r2SCAN+D3(BJ)-ATM predicts that double perovskite La$_{2}$MgO$_{6}$Pt has a volume of 12.4 Å³/atom.

MACE-MPA-0 (machine-learned potential) gives Ba2Mg3Pt2 [C2/m] a volume of 27.0 Å³/atom.

PET-MAD-S 1.6 (machine-learned potential) gives BaCa3Sn2Sb4 [C2] a volume of 31.3 Å³/atom.

HSE06 gives Ga$_{3}$N$_{6}$ScY$_{2}$ [No. 5] a volume of 11.5 Å³/atom.

r2SCAN+D3(BJ) predicts that BaO$_{8}$TiV$_{2}$ [No. 164] has a volume of 15.4 Å³/atom.

HSE06 predicts that CoIrMnPb [No. 44] has a volume of 16.0 Å³/atom.

HSE06 gives BeBr$_{4}$Cu$_{2}$ [No. 121] a volume of 24.8 Å³/atom.

PBEsol predicts that AuCl$_{6}$Cs$_{2}$Cu [No. 139] has a volume of 27.1 Å³/atom.

PBEsol gives MgCd3Pt6Si2 [R3m] a volume of 16.3 Å³/atom.

Experiment gives AsTeU (P4/nmm) a volume of 25.36 Å³/atom (diffraction). PET-OMat-S (machine-learned potential) gives AsTeU [No. 129] a volume of 25.2 Å³/atom.

PET-OMat-S (machine-learned potential) gives F$_{4}$MgMn [No. 15] a volume of 12.0 Å³/atom.

PBEsol gives zinc-blende BeS [F-43m] a volume of 14.2 Å³/atom.

PET-OMat-S (machine-learned potential) gives HgMoNi2 [P4/mmm] a volume of 14.4 Å³/atom.

PBEsol predicts that S$_{2}$Y [No. 14] has a volume of 19.3 Å³/atom.

r2SCAN predicts that Al$_{4}$Ni$_{3}$Ru [No. 123] has a volume of 12.2 Å³/atom.

PBEsol predicts that Cu$_{2}$GeSSe$_{2}$ [No. 36] has a volume of 20.0 Å³/atom.